At the DFT-r2SCAN level, In3Ti2S8 (space group Imm2, No. 44) shows a theoretical band gap of 0.66 eV.
When MgGeO3 (Pbca) is measured, the optical gap is 5.68 eV (polycrystal, 295 K, diffuse reflectance). At the DFT-HSE06 level, magnesium metagermanate (space group C2/m, No. 12) shows a theoretical band gap of 5.52 eV.
At the DFT-HSE06 level, technetium trioxide (space group Pnma, No. 62) shows a theoretical band gap of 1.76 eV.
At the DFT-r2SCAN level, Zn2Al2O5 (space group I212121) shows a theoretical band gap of 3.23 eV.
At the r²SCAN+rVV10 level, Mg7Be2(CN2)9 (space group P-3) (no spin) shows a theoretical band gap of 4.17 eV.
At the r²SCAN+U level, Cu5O4 (space group P4/mbm, No. 127) shows a theoretical band gap of 0.90 eV.
At the DFT-HSE06 level, ZrPS4Cl (space group P-1, No. 2) shows a theoretical band gap of 2.38 eV.
At the DFT-r2SCAN level, Sr2La2O5 (space group C2/m) shows a theoretical band gap of 1.94 eV.